Simulation summary

Within GGA-PBEsol, Au3 Ca6 Pd1 Sb2 [Immm, #71] is found to have a volume of 24.2 Å³/atom.

Within HSE, Ga1 Pd1 Sr1 [P-6m2, #187] is found to have a theoretical energy gap of 0.00 eV.

Within r2SCAN+D3(BJ)-ATM, N1 Zn1 Zr2 [R-3m, #166] is found to have a ΔEf of -1.11 eV per atom.

Al3 Bi1 In3 P5 [Cm, #8] was studied in HISS, where its theoretical direct gap Eg,dir equals 1.457 eV and its directional harmonic mean hole mass ⟨1/mh*⟩⁻¹ equals 0.266 m₀.

Be3 Cd1 S3 Se1 [Pmm2, #25] was studied in MACE-MPA-0 (machine-learned potential) (remark: without LO-TO splitting), where its highest Γ-point phonon frequency equals 570 cm^-1.

Within HSE, Ga3 Mg1 Y4 [P4/mmm, #123] is found to have a theoretical energy gap of 0.00 eV.

Ga2 N1 Sb1 [Pmc21, #26] (under 4 GPa pressure) was studied in LDA, where its volume equals 17.6 Å³/atom.

Ba2 N4 Ti1 Zr1 [I-4, #82] was studied in HSE, where its theoretical energy gap equals 3.04 eV.

Mg2Zn2STe3 [Pm] was studied in GGA-PBEsol (remark: without LO-TO splitting), where its highest Γ-point phonon frequency equals 314 cm^-1.

Cu4MnSe4 [I-42m] was studied in GGA-PBEsol (remark: without LO-TO splitting), where its highest Γ-point phonon frequency equals 257 cm^-1.

Within rVV10, H1 Hg1 I1 [P1, #1] is found to have a unit-cell parameter a of 4.377 angstrom, a lattice constant b of 4.382 angstrom, a lattice parameter c of 10.84 angstrom, a density of 6.055 g/cm^3 and an average nearest-neighbor distance of 2.154 angstrom.

Ge2 Nb2 Y1 Zr1 [P4mm, #99] was studied in BEEF-vdW, where its DOS near EF (about ±0.2 eV) equals 0.749 states/eV per atom.

Within PBEsol+DMFT, Mo1 V2 [Fd-3m, #227] is found to have a maximum PM-phase persistent d-shell moment of 0.096 Bohr magnetons, a maximum instantaneous local moment of a d shell of 1.863 Bohr magnetons and a quasi-particle mass in units of the bare band mass of 1.206.

Within EAM (force field), Ag5Cu3 [P4/mmm] is found to have a C44 of 56.53 GPa, a ν_VRH of 0.362, a longitudinal sound velocity vl (polycrystalline) of 4.114 km s⁻¹, an aggregate shear-wave velocity VS of 1.912 km s⁻¹ and a θD from elastic constants of 257.3 K.

Within r²SCAN, As1 Cl5 Rb2 [I4mm, #107] (remark: doubtful) is found to have a directional harmonic mean hole mass ⟨1/mh*⟩⁻¹ of 2.256 m₀.

Ba2 Cl2 Mg1 Se2 [I4/mmm, #139] was studied in GGA-PBEsol, where its volume equals 29.6 Å³/atom.

Cu1 Ga1 N1 Sr1 [P4/nmm, #129] was studied in PET-MAD-S 1.6 (machine-learned potential), where its C44 equals 31.51 GPa, its ν_VRH equals 0.318, its longitudinal sound velocity vl (polycrystalline) equals 4.725 km s⁻¹, its aggregate shear-wave velocity VS equals 2.440 km s⁻¹ and its θD from elastic constants equals 315.2 K.

Al1 Zn3 [P63/mmc, #194] was studied in PET-OMat-S (machine-learned potential), where its bulk modulus B equals 67 GPa.

Be2 S1 Se3 Zn2 [Cm, #8] was studied in AK13, where its average ε∞ equals 5.308 and its long-wavelength index of refraction (isotropic average) equals 2.304.

Within vdW-DF2, Na3 P2 Sb1 Sr3 [P-62m, #189] is found to have a bulk modulus B of 34 GPa.

Within LDA, Bi1 In2 Sb1 Te4 [P2/m, #10] is found to have a ΔEf of -0.21 eV per atom.

Br3 Cl2 I1 Sc2 [P1, #1] was studied in r2SCAN+D3(BJ), where its volume equals 31.2 Å³/atom.

C1 Ge1 Si1 [Imm2, #44] (-3% uniaxial deformation along [100]) was studied in r²SCAN, where its DOS near EF (about ±0.2 eV) equals 0.141 states/eV per atom, its E(ε) − E(0) equals 9.682 meV/atom and its applied uniaxial stress (σ > 0 for tension) equals -5.546 GPa.

2-MnP4 [P-1, #2] ((010) biaxial strain, ε = -1%) was studied in r²SCAN, where its volume equals 14.3 Å³/atom. When unstrained MnP4 (P-1) is measured, the volume is 14.61 Å³/atom (diffraction).

Ge2SnN4 [R3m] was studied in r²SCAN, where its volume equals 11.0 Å³/atom.

Al3 Ga2 In1 Sb6 [P3m1, #156] was studied in r²SCAN, where its volume equals 30.2 Å³/atom.

Within r²SCAN, P1 Sb1 Sn1 Zn1 [Cc, #9] is found to have a directional harmonic mean hole mass ⟨1/mh*⟩⁻¹ of 0.097 m₀, an ω_max(Γ) of the simulation cell of 323.6 cm^-1 and a ΔE_mix vs. I-42d ZnSnP2 and I-42d ZnSnSb2 of 26.77 meV/atom.

Within rVV10, Cu1 S2 Se1 Sn1 [C2/m, #12] is found to have a ΔEf of -0.28 eV per atom.

H1 S1 Y1 [P63/mmc, #194] was studied in optPBE-vdW, where its volume equals 15.4 Å³/atom.

Within GGA-PBEsol, Cd1 Pb4 S5 [I4/m, #87] is found to have a θD from elastic constants of 221.8 K.

Within GGA-PBEsol, Ag2 Ca1 Cl4 [C2/m, #12] is found to have a volume of 25.0 Å³/atom.

GeTe2 [P21/c] (at 6 GPa) was studied in LDA, where its volume equals 25.8 Å³/atom.